PET-OMat-S (machine-learned potential) predicts that LiBeP (space group P4/nmm) has a C44 of 42.62 GPa, a Poisson's ratio (Hill) of 0.192, a polycrystalline longitudinal sound velocity of 7.742 km s⁻¹, a polycrystalline transverse sound velocity of 4.778 km s⁻¹ and a ΘD (elastic) of 667.4 K.

LDA gives CoNiSi4 (space group R-3m) (uniaxial [0001] strain of +1.5%, laterally clamped) a D(E) averaged from about 0.2 eV below to about 0.2 eV above EF of 0.181 states/eV per atom, a strain energy per atom of 2.909 meV per atom and a uniaxial stress (tension positive) of 4.944 GPa.

PBE predicts that LiRhIn2 (space group Fm-3m) has a volume of 17 A^3/atom.

r2SCAN predicts that InSn3 (space group Fm-3m) (+1.6% uniaxial strain along [111], other dimensions held) has a mean nearest-neighbour distance of 3.288 Å, a min. Sn–1NN distance of 3.286 Å and a distance from Sn to its farthest first-shell neighbor of 3.346 Å.

GW (G0W0@PBE) gives lithium aluminum disulfide (space group P3m1) ((0001) in-plane biaxial strain of -1.5%) a computed minimum direct band gap of 3.388 eV.

PET-OMat-S (machine-learned potential) gives aluminum tantalate (space group Cmc21) ((001) in-plane biaxial strain of +0.75%) a volume of 12 A^3/atom. When unstrained AlTaO4 (C2/m) is measured, the volume is 11.73 Å³/atom (diffraction).

LDA predicts that MgCdF4 (space group Cmmm) has a lowest Γ-point phonon frequency excluding acoustic modes (imaginary reported as negative) of -39.45 cm^-1.

SevenNet-l3i5 (machine-learned potential) gives manganese disulfide (space group Pnnm) ((001) in-plane biaxial strain of +3%) a volume of 14 A^3/atom. Measurements on unstrained MnS2 (Pa-3) find a volume of 18.76 Å³/atom (diffraction).

PBEsol gives Na2Zn2SiSe (space group P4mm) ((001) in-plane biaxial strain of +1.5%) a strain energy per atom of 2.037 meV per atom and a mean biaxial stress (tension positive) of 1.241 GPa.

PBEsol gives Ba2AsTaO6 (space group P4/mmm) a ΔEf of -2.5 eV per atom.

PBE gives CsRbClI (space group R3m) a bulk modulus of 10 GPa.

SevenNet-l3i5 (machine-learned potential) gives Hf2CN (space group Pmmm) a ΔE relative to the Pm configuration of -2.149 meV per atom.

rSCAN gives a nanosheet of platinum disulfide (+1.2% equibiaxial in-plane strain) a valence band maximum below the vacuum level of 6.7 eV.

PBEsol predicts that erniggliite (Tl2As2SnS6) (remark: doubtful) has an average electronic part of the relative permittivity of 9.196 and a direction-averaged n(0) of 3.032.

PBEsol gives Ba2InTaO6 (space group P4/mmm) (-1.5% biaxial strain in the (110) plane, other dimensions held) a mean nearest-neighbour distance of 2.156 Å, a min. Ba–1NN distance of 2.794 Å and a distance from Ba to its farthest first-shell neighbor of 3.028 Å.

PBEsol gives CaBaTi2O6 (space group Pmm2) (remark: doubtful) a unit-cell parameter c of 4.059 Å.

PBEsol gives CuRuRhNi (space group F-43m) (on the lattice of CuRuCoNi) a mean nearest-neighbour distance of 2.477 Å and a ⟨dNN⟩ (Rh site, 8-fold coordination) of 2.477 Å.

WC gives GdY (space group R-3m) (remark: not the ground state) a total magnetic moment per atom of 3.6 μB per atom.

SevenNet-l3i5 (machine-learned potential) predicts that K2TaNbO6 (space group P4mm) ((001) in-plane biaxial strain of +2%) has a volume of 14 A^3/atom.

PW91 gives Mg3Pt3As4 (space group P-43m) a D(E) averaged from about 0.2 eV below to about 0.2 eV above EF of 0.524 states/eV per atom.

PBE predicts that Cs2Ba2Cl3Br3 (space group P-4m2) has a D_calc of 3.148 g/cm3, a mean nearest-neighbour distance of 3.271 Å, a lattice parameter a of 6.108 Å, a unit-cell parameter c of 12.53 Å and a ⟨dNN⟩ (Ba site, 6-fold coordination) of 3.117 Å.

PBEsol gives SiGe (space group P63mc) ((11-20) in-plane biaxial strain of -1.5%) a strain energy per atom of 5.616 meV per atom and a mean biaxial stress (tension positive) of -2.695 GPa.

PBEsol predicts that PtPd2NiSi4 (space group Pm) (pressure: 6 GPa) has a D(E) averaged from about 0.2 eV below to about 0.2 eV above EF of 0.252 states/eV per atom.

PBEsol predicts that HfZrSi2O8 (space group I-4m2) (under uniaxial strain of -0.8% in the [100] direction) has a unit-cell parameter c of 5.988 Å, a D_calc of 5.841 g/cm3, a mean nearest-neighbour distance of 1.709 Å, a min. O–1NN distance of 1.630 Å, a distance from O to its farthest first-shell neighbor of 1.632 Å and an average strain perpendicular to the loading direction of 0.148 %.